First-principles data

Q: What does r²SCAN with independent particles and HSE06's gap give for LiBaF3 (lithium barium fluoride) in Pm-3m (at the r²SCAN equilibrium geometry)?
A: The electronic permittivity is 2.43.

Task: estimate the r²SCAN+rVV10 with independent particles and G0W0's gap result for herzenbergite (tin monosulfide) (after r2SCAN+rVV10 structural relaxation).
Answer: electronic permittivity 11.6
When it is measured, the electronic permittivity is 19 (single crystal, along b, 300 K, oscillator fit to polarised far-infrared reflectivity).

Q: What does r²SCAN+U+rVV10 with independent particles and r²SCAN+U+rVV10's gap give for CdCl2-type nickel chloride (r2SCAN+U+rVV10 relaxed structure)?
A: The electronic permittivity is 4.03.

Task: estimate the r²SCAN result for SmPO4 (samarium phosphate) in P2_1/c.
Answer: electronic permittivity 3.31

Task: estimate the revPBE+D3 result for CsCl-type CsI in Pm-3m.
Answer: electronic permittivity 3.22
Experimentally, it has an electronic permittivity of 3.03 (CsCl type).

Task: estimate the B3LYP result for rock-salt europium sulfide.
Answer: electronic permittivity 5.60
Experimentally, it has an electronic permittivity of 5 (infrared reflectivity).

Q: What does HSE06+D3 give for NaBrO3 in P213?
A: The electronic permittivity is 2.57.

Task: estimate the r²SCAN+D3 result for CuN3 in I41/a.
Answer: electronic permittivity 6.25

Task: estimate the HSE result for weissbergite (TlSbS2) in P-1 (on the r2SCAN+rVV10 structure) (remark: on the structure from r²SCAN+rVV10).
Answer: electronic permittivity 8.74
Experiment gives TlSbS2 (P-1) an electronic permittivity of 10.732 (300 K, refractive index dispersion).

Q: What does revPBE give for Sr2InNbO6 in P21/c?
A: The electronic permittivity is 4.74.

Task: estimate the B3LYP result for zinc-blende CuCl in F-43m.
Answer: electronic permittivity 3.59
Experiment gives it an electronic permittivity of 3.61.

Task: estimate the HSE06+D3 result for NiWO4 (nickel tungstate) in P2/c (remark: D3 may have made this false).
Answer: electronic permittivity 4.91